First-principles data

1. In2AlScO6 [R3]: PBEsol c44 74.61 GPa, highest Γ-point phonon frequency of the simulation cell 631.0 cm^-1, excess enthalpy over a mechanical mixture of R3 ScIn3O6 and R3 ScAl3O6 30.13 meV atom⁻¹, νH 0.317, longitudinal sound velocity vl (polycrystalline) 7.015 km s⁻¹, S-wave velocity of the polycrystalline material 3.634 km s⁻¹
2. Zn3Cd3S4Se2 [P3m1]: SevenNet-0 (machine-learned potential) c44 15.74 GPa
3. ZnCuSSe [P3m1]: PET-OMat-S (machine-learned potential) c44 19.60 GPa, νH 0.355, longitudinal sound velocity vl (polycrystalline) 4.434 km s⁻¹, S-wave velocity of the polycrystalline material 2.104 km s⁻¹, θD from the mean sound velocity 257.6 K
4. ordered MgSn0.5Ge0.5O3 [R3]: MACE-MPA-0 (machine-learned potential) c44 97.08 GPa, νH 0.265, longitudinal sound velocity vl (polycrystalline) 7.615 km s⁻¹, S-wave velocity of the polycrystalline material 4.305 km s⁻¹, θD from the mean sound velocity 647.1 K
5. LiSbSn2O6 [R3]: MACE-MPA-0 (machine-learned potential) c44 44.48 GPa, νH 0.296, longitudinal sound velocity vl (polycrystalline) 4.865 km s⁻¹, S-wave velocity of the polycrystalline material 2.618 km s⁻¹, θD from the mean sound velocity 370.6 K
6. VAlC2 [R3m]: PET-MAD-S 1.6+D3(BJ) (machine-learned potential) c44 57.11 GPa, νH 0.329, longitudinal sound velocity vl (polycrystalline) 8.504 km s⁻¹, S-wave velocity of the polycrystalline material 4.290 km s⁻¹, θD from the mean sound velocity 631.9 K
7. Al5Cu4Fe [P4/mmm]: PET-OMat-S (machine-learned potential) c44 74.60 GPa, νH 0.347, longitudinal sound velocity vl (polycrystalline) 5.687 km s⁻¹, S-wave velocity of the polycrystalline material 2.750 km s⁻¹, θD from the mean sound velocity 392.4 K
8. AlB2P2As [P3m1]: PET-OMAD-S (machine-learned potential) c44 53.15 GPa
9. In3PAsSb [P3m1]: PBEsol (remark: doubtful) c44 21.75 GPa, νH 0.319, HV (empirical estimate) 3.275 GPa, longitudinal sound velocity vl (polycrystalline) 3.884 km s⁻¹, S-wave velocity of the polycrystalline material 2.004 km s⁻¹, θD from the mean sound velocity 216.6 K
10. Pd3Ir [P-3m1]: PET-OMat-S (machine-learned potential) c44 41.01 GPa, νH 0.358, longitudinal sound velocity vl (polycrystalline) 4.426 km s⁻¹, S-wave velocity of the polycrystalline material 2.083 km s⁻¹, θD from the mean sound velocity 282.7 K
11. chalcopyrite ZnGeAs2 [I-42d]: r2SCAN c44 57.00 GPa, νH 0.240, longitudinal sound velocity vl (polycrystalline) 4.923 km s⁻¹, S-wave velocity of the polycrystalline material 2.879 km s⁻¹, θD from the mean sound velocity 336.5 K [measured: transverse speed of sound = 2.73 km/s, Debye temperature = 263 K (from elastic constants)]
12. ordered In0.8Al0.2P [R3m]: PET-OMat-S (machine-learned potential) c44 29.51 GPa, νH 0.272, HV (empirical estimate) 5.049 GPa
13. Sn2GeSi [P3m1]: GFN1-xTB (tight binding) c44 14.84 GPa, νH 0.357, HV (empirical estimate) 2.743 GPa
14. SnSi6C7 [R3m]: PET-OMat-S (machine-learned potential) c44 122.9 GPa
15. Ga2InScO6 [R3]: PBEsol c44 68.58 GPa, highest Γ-point phonon frequency of the simulation cell 634.1 cm^-1, νH 0.318, longitudinal sound velocity vl (polycrystalline) 6.824 km s⁻¹, S-wave velocity of the polycrystalline material 3.527 km s⁻¹, θD from the mean sound velocity 531.0 K
16. ordered Mg0.5Cd0.25Zn0.25O [P3m1]: MACE-MPA-0 (machine-learned potential) c44 28.87 GPa
17. InAl4 [I4/mmm]: PET-OMat-S (machine-learned potential) c44 11.84 GPa
18. CaSrSbI [P4/mmm]: r2SCAN+D3(BJ) c44 14.66 GPa, νH 0.233
19. AlGaNP [R3m]: PBE c44 52.04 GPa, νH 0.304, HV (empirical estimate) 6.873 GPa, longitudinal sound velocity vl (polycrystalline) 6.617 km s⁻¹, S-wave velocity of the polycrystalline material 3.513 km s⁻¹, θD from the mean sound velocity 464.4 K
20. ordered Hf1.5Ti0.5CN [R3m]: PET-OMAD-S (machine-learned potential) c44 192.7 GPa, νH 0.214
21. Ni5Te8 [P-3m1]: PET-OMat-S (machine-learned potential) c44 27.32 GPa, νH 0.294
22. Fe4MoHf [P6_3mc]: PET-OMat-S (machine-learned potential) c44 52.08 GPa, highest Γ-point phonon frequency of the simulation cell 341.3 cm^-1
23. VSc2N3 [P-3m1]: PET-OMat-S (machine-learned potential) c44 170.8 GPa, νH 0.194, longitudinal sound velocity vl (polycrystalline) 9.502 km s⁻¹, S-wave velocity of the polycrystalline material 5.855 km s⁻¹, θD from the mean sound velocity 879.8 K
24. Al2Nb3HfC2 [P3m1]: PET-OMAD-S (machine-learned potential) c44 118.7 GPa, νH 0.224
25. InAgTe2 [P-4m2]: MACE-MPA-0 (machine-learned potential) c44 15.25 GPa, νH 0.366, longitudinal sound velocity vl (polycrystalline) 2.950 km s⁻¹, S-wave velocity of the polycrystalline material 1.356 km s⁻¹, θD from the mean sound velocity 139.0 K [measured: InAgTe2 (I-42d): longitudinal speed of sound = 3.12 km/s (at room temperature, by ultrasonic pulse-echo, on a polycrystal), Debye temperature = 155.9 K (extrapolated to 0 K); InAgTe2 (diamond-like, I-42d): transverse speed of sound = 1.516 km/s (ceramic, ultrasonic resonance interference)]
26. Ga5P2As2Sb [I-4m2]: PET-OMat-S (machine-learned potential) c44 48.49 GPa, νH 0.236, HV (empirical estimate) 5.842 GPa, longitudinal sound velocity vl (polycrystalline) 4.845 km s⁻¹, S-wave velocity of the polycrystalline material 2.847 km s⁻¹, θD from the mean sound velocity 326.9 K
27. Pb4AuRh [I422]: PET-OMAD-S (machine-learned potential) c44 14.78 GPa, νH 0.381, longitudinal sound velocity vl (polycrystalline) 2.731 km s⁻¹, S-wave velocity of the polycrystalline material 1.200 km s⁻¹, θD from the mean sound velocity 141.0 K
28. Na2TeO3 [P-3]: MACE-MPA-0 (machine-learned potential) c44 7.50 GPa, highest Γ-point phonon frequency of the simulation cell 713.5 cm^-1, νH 0.280, longitudinal sound velocity vl (polycrystalline) 3.666 km s⁻¹, S-wave velocity of the polycrystalline material 2.026 km s⁻¹, θD from the mean sound velocity 268.2 K
29. SnSi4C3Ge2 [P3m1]: PET-OMAD-S (machine-learned potential) c44 58.80 GPa
30. ordered AlP0.5Sb0.5 [P3m1]: PBE c44 28.11 GPa
31. NiPd [P-3m1]: MEAM (force field) c44 48.90 GPa
32. Al4ZnNi [I422]: MACE-MPA-0 (machine-learned potential) c44 35.54 GPa, νH 0.329, longitudinal sound velocity vl (polycrystalline) 6.177 km s⁻¹, S-wave velocity of the polycrystalline material 3.121 km s⁻¹, θD from the mean sound velocity 422.3 K